DFT results

| Compound | Space group | Case | Functional | Result | experiment |
|---|---|---|---|---|---|
| YBi2O4Cl | P4/mmm | +2.25% biaxial strain in the (110) plane | PBEsol | static permittivity 30.4 | - |
| GeSi2O6 | No. 21 | - | PET-MAD-S 1.6 (machine-learned potential) | volume 14.5 Å³ per atom | - |
| MoVZrSi6 | No. 3 | +1.6% biaxial strain in the (001) plane | r2SCAN | density of states within about 0.2 eV of the Fermi level 0.350 states/eV per atom | - |
| α-TeO2 | P41212 | -3.6% uniaxial strain along [110] | r2SCAN | volume 14.5 Å³ per atom | unstrained TeO2 (P41212): volume 14.70 Å³/atom (diffraction) |